Calculated properties

LaScSe$_{2}$ (P4/mmm) / MS-B86bl / DOS near E$_{F}$ (about ±0.2 eV): 0.708 states/eV per atom / mean Fermi speed: 5.399 10⁵ m/s
PtNiGe$_{2}$Si$_{2}$ (R$\bar{3}$m) / HSE / lowest optical-branch frequency at the BZ center (negative for an imaginary mode): 57.43 1/cm
CsZnP (P63/mmc) / GGA-PBEsol / Debye temperature derived from elastic moduli: 259.7 K
SrCa$_{2}$O$_{3}$ (P$\bar{3}$m1) / SOGGA11 (remark: without LO-TO splitting) / top zone-centre optical mode: 458 1/cm
Nb$_{3}$Mn (Cmmm) / GGA-PBEsol / aggregate shear-wave velocity V$_{S}$: 2.555 km s⁻¹ / Debye temperature derived from elastic moduli: 341.9 K
V$_{2}$Re (P$\bar{3}$m1) / GGA-PBEsol / V/N: 13 Å³ per atom
PbBrI (R$\bar{3}$m) / DFT-LDA / V/N: 36 Å³ per atom
HfTaGaC (P-3m1), -0.5% biaxial strain in the (11-20) plane / GGA-PBEsol / lowest optical-branch frequency at the BZ center (negative for an imaginary mode): 59.36 1/cm
ordered WSe$_{1.25}$Te$_{0.75}$ (P3m1) / rVV10 / V/N: 23 Å³ per atom
Ta$_{4}$Mn (P$\bar{1}$) / PBEsol+DMFT / long-time d-shell moment in the paramagnet (maximum over sites): 0.149 μB / max. instantaneous d moment: 1.831 μB / QP mass enhancement: 1.049
Ba$_{2}$BO$_{3}$Br (P321) / DFT-LDA / V/N: 23 Å³ per atom
A15 Ta3Au (Pm-3n) / r²SCAN+SOC / V/N: 18 Å³ per atom [measured: volume = 17.78 Å³/atom (diffraction)]
BaMg$_{2}$O$_{3}$ (Immm), at 12 GPa / DD-r²SCANH / calculated minimum direct energy gap: 6.470 eV
Nb2RuAg (P4/mmm) / r²SCAN / V/N: 16 Å³ per atom
ZnO (R3m) / DSH / calculated band gap E$_{g}$: 3.6 eV [measured: ZnO (P63mc): band gap = 3.35 eV (300 K)]
rock-salt CaTe (Fm-3m) / PET-OMAD-S (machine-learned potential) / longitudinal sound velocity v$_{l}$ (polycrystalline): 4.128 km s⁻¹ / aggregate shear-wave velocity V$_{S}$: 2.395 km s⁻¹ / Debye temperature derived from elastic moduli: 251.5 K